- Ga₃P₂As (Pm), Te dopant on an As site (site 1 of 2), x_Te = 12.5%: PBEsol calculated largest energy gap near the Fermi level 1.145 eV, calculated E_LUMO − E_HOMO 0.000 eV
- alpha-osmium tetraphosphide: DD-r2SCANH calculated largest energy gap near the Fermi level 1.152 eV, calculated E_LUMO − E_HOMO 1.152 eV [measured: band gap = 0.4 eV (r, CdP4 type, powder, 300 to 500 K, thermal gap, twice the resistivity activation energy, resistivity vs temperature)]
- brownmillerite C2A, Ti dopant on an Al site (4-fold site), 1 in every 8 substituted: HSEsol calculated largest energy gap near the Fermi level 2.560 eV, calculated E_LUMO − E_HOMO 2.465 eV, total spin moment per cell 1 μB, maximum spin magnetic moment on a single atom 0.657 μB
- RbHg₂F₅ (Immm): HSE06 calculated largest energy gap near the Fermi level 3.250 eV, calculated E_LUMO − E_HOMO 3.250 eV
- LiPbBr3 (P21/m): r2SCAN+rVV10 calculated largest energy gap near the Fermi level 3.288 eV, calculated E_LUMO − E_HOMO 3.288 eV
- distrontium stannate (Sr₂SnO₄) (Cmce), Hf dopant on a Sn site, 1 in every 4 substituted: r2SCAN+rVV10 calculated largest energy gap near the Fermi level 4.102 eV, calculated E_LUMO − E_HOMO 4.102 eV [measured: undoped Sr2SnO4 (Cmce): optical gap = 4.6 eV (roughly, at an unstated temperature, by optical absorption)]
- alpha-GeTe (R3m): LDA calculated largest energy gap near the Fermi level 0.494 eV, calculated E_LUMO − E_HOMO 0.494 eV [measured: band gap = 0.6 eV (distorted rock salt)]
- Cd₃HgTe₄ (Pmm2), neutral vacancy on the Te sublattice (next to 3 Cd and 1 Hg), periodic cell with 32 atoms: MN12-SX calculated largest energy gap near the Fermi level 1.467 eV, calculated E_LUMO − E_HOMO 1.467 eV [measured: Cd0.75Hg0.25Te (alloy, F-43m): optical gap = 1.03 eV (film, electrodeposited, annealed at 300 C, optical absorption)]
- LuTlS₂ (R-3m), Cd dopant on a Tl site, 1 in every 7 substituted: HSE06 calculated largest energy gap near the Fermi level 0.504 eV, calculated E_LUMO − E_HOMO 0.278 eV, total spin moment per cell 1 μB, maximum spin magnetic moment on a single atom 0.313 μB
- InGa₃BP₅ (R3m), Sn dopant on an In site, 1 in every 7 substituted: r2SCAN (remark: doubtful) calculated largest energy gap near the Fermi level 0.714 eV
- Ba2Zr2O5 (P4/mmm): M06-SX calculated largest energy gap near the Fermi level 2.860 eV
- Sc₄N₂Se₃ (C2/m): HISS calculated largest energy gap near the Fermi level 2.689 eV, calculated E_LUMO − E_HOMO 2.689 eV
- dilithium metasilicate (Li₂SiO₃) (Cmc2₁), Al dopant on a Si site, 1 in every 6 substituted: r2SCAN calculated largest energy gap near the Fermi level 5.570 eV, calculated E_LUMO − E_HOMO 0.361 eV
- akimotoite (magnesium metasilicate), Cd dopant on a Si site, 1 in every 8 substituted: r2SCAN+D3(BJ)-ATM calculated largest energy gap near the Fermi level 5.109 eV, calculated E_LUMO − E_HOMO 0.753 eV [measured: undoped MgSiO3 (enstatite, Pbca): band gap = 8.8 eV (300 K, normal-incidence specular reflectance)]
- KNa₂AsS₄ (I-42m): PBEsol calculated largest energy gap near the Fermi level 1.857 eV, calculated E_LUMO − E_HOMO 1.857 eV
- SrMn₂Sb₂ (P-3m1), Sn dopant on a Sb site, 1 in every 12 substituted: HSE06 calculated largest energy gap near the Fermi level 0.336 eV, calculated E_LUMO − E_HOMO 0.000 eV
- Lu2Sn2O7 (Fd-3m), Y substituting for Lu, 1 in 8: r2SCAN50 calculated largest energy gap near the Fermi level 7.805 eV, calculated E_LUMO − E_HOMO 7.805 eV
- Ga₃Al₂As₅ (Cm): HSE06 calculated largest energy gap near the Fermi level 1.717 eV, calculated E_LUMO − E_HOMO 1.717 eV [measured: Al0.40Ga0.60As (alloy, F-43m): band gap = 1.92 eV (film, 296 K, band-edge photoluminescence peak energy, composition by AES)]
- HgZn₅Se₃Te₃ (Cm): DD-RSH-CAM calculated largest energy gap near the Fermi level 1.806 eV, calculated E_LUMO − E_HOMO 1.806 eV
- MgCd7S8 (P3m1), Hg substituting for Cd (site 2 of 3), 1 in 14: PBEsol+D3(BJ) calculated largest energy gap near the Fermi level 1.115 eV, calculated E_LUMO − E_HOMO 1.115 eV
- Pb3Ga3Ge2SbO14 (P321), neutral Ga vacancy, 46-atom cell: PBEsol calculated largest energy gap near the Fermi level 2.022 eV, calculated E_LUMO − E_HOMO 0.083 eV
- CoC₄N₂H₄Cl₂, As dopant on a C site in a sheet, 1 in every 8 substituted: HISS (remark: doubtful: the run may have ended in a false, metastable or unconverged electronic or spin state) calculated largest energy gap near the Fermi level 1.646 eV, calculated E_LUMO − E_HOMO 1.345 eV, total spin moment per cell 1 μB, maximum spin magnetic moment on a single atom 0.918 μB
- Tl₂ZrCl₄Br₂ (C2/m): PBEsol calculated largest energy gap near the Fermi level 2.856 eV, calculated E_LUMO − E_HOMO 2.856 eV
- Sr₂CaNAs (Imma), P dopant on an As site, 1 in every 8 substituted: HSE06 calculated largest energy gap near the Fermi level 1.124 eV, calculated E_LUMO − E_HOMO 1.124 eV
- Sn₂PtSe₆ (C2/m), Cl dopant on a Se site (next to 1 Pt and 2 Sn), 1 in every 18 substituted: HSE06 calculated largest energy gap near the Fermi level 0.917 eV, calculated E_LUMO − E_HOMO 0.000 eV
- MgCdHg₂S₄ (I-42m), Zn dopant on a Cd site, 1 in every 8 substituted: PBEsol calculated largest energy gap near the Fermi level 0.699 eV, calculated E_LUMO − E_HOMO 0.699 eV
- SnGe₆ (P-1): HSE06 calculated largest energy gap near the Fermi level 0.235 eV, calculated E_LUMO − E_HOMO 0.235 eV
- In₂CrAlO₆ (R3), Hg dopant on an Al site, 1 in every 4 substituted: HSE06 (remark: doubtful: the run may have ended in a false, metastable or unconverged electronic or spin state) calculated largest energy gap near the Fermi level 2.141 eV, calculated E_LUMO − E_HOMO 0.000 eV
- wurtzite-stannite MgCu₂SiS₄, As dopant on a Si site, 1 in every 4 substituted: HSE06 calculated largest energy gap near the Fermi level 1.403 eV, calculated E_LUMO − E_HOMO 0.688 eV, total spin moment per cell 1 μB, maximum spin magnetic moment on a single atom 0.143 μB [measured: undoped MgCu2SiS4 (orthorhombic, Pmn21): band gap = 3.2 eV]
- Cs₂NaMnH₆ (P-3m1), neutral vacancy on the Na sublattice, periodic cell with 60 atoms: HISS (remark: doubtful) calculated largest energy gap near the Fermi level 2.431 eV
- YAlGeO₅ (Pbam), Bi dopant on a Ge site, 1 in every 4 substituted: HSE06 (remark: doubtful: the run may have ended in a false, metastable or unconverged electronic or spin state) calculated largest energy gap near the Fermi level 2.551 eV, calculated E_LUMO − E_HOMO 0.000 eV, total spin moment per cell 0.000 μB, maximum spin magnetic moment on a single atom 0.000 μB
- Mg₆NiO₈ (Fm-3m), neutral vacancy on the O sublattice (5-fold site), periodic cell with 60 atoms: HSE06 (remark: doubtful) calculated largest energy gap near the Fermi level 1.496 eV